DFT results

| Formula | Space group | Case | Method | Result | experiment |
|---|---|---|---|---|---|
| Ta2SbS4 | P-3m1 | - | r2SCAN+rVV10 | cell volume per atom 21 Å³ per atom | - |
| HgIn2S4 | Fd-3m | - | HSE06 | calculated minimum direct band gap 1.78 eV | smallest direct gap = 1.75 eV (optical reflection) |
| Cd5In2Te8 | I-4m2 | - | r2SCAN+rVV10 | net magnetization 0.0 μB/atom | - |
| BaGa2Si2O8 | C2/c | - | r2SCAN | formation enthalpy -2.8 eV per atom | - |
| KSnAsTe | Pca21 | - | r2SCAN | cell volume per atom 37 Å³ per atom | - |
| Rb2Zn2O3 | Pbam | gap: HSE06, wavelength: 589, thickness: 500 | r2SCAN with independent particles and HSE06's gap, at 589 nm | refractive index at 589 nm (for photon energies below the direct gap) 1.85; double refraction at 589 nm (if that is longer than the direct-gap wavelength) 0.186 | - |
| LiPt2Ga | Fm-3m | - | PBE | formation enthalpy -0.7 eV per atom | - |
| SrSbO3 | P21/c | - | r2SCAN with independent particles and HSE06's gap | high-frequency dielectric constant ε_∞ in the independent-particle approximation 5.07; spread of the absorption onset energy E_onset between polarisations 0.02 eV; theoretical maximum solar cell efficiency for a film 500 nm thick 4.0 %; absorption coefficient at 589 nm 0.00 per μm | - |
| AgGeF5 | I-4 | - | HSE06 | calculated minimum direct band gap 4.25 eV | - |
| SnPO3F | P1 | - | PBEsol | density 3.57 g cm⁻³ | - |
| KH2SI | Pmma | - | the Bethe-Salpeter equation (on r2SCAN's bands) | total oscillator strength of the lowest bright exciton 5.64 per nm³; singlet–triplet energy gap ΔE_ST 560.7 meV; BSE binding energy of the lowest singlet exciton 1.885 eV; energy of the first bright exciton relative to the lowest singlet exciton 926 meV | - |
| CsAlS2 | C2/c | - | r2SCAN, of the electrons alone, at long wavelengths | Δn 0.136; optical index n 1.833 | - |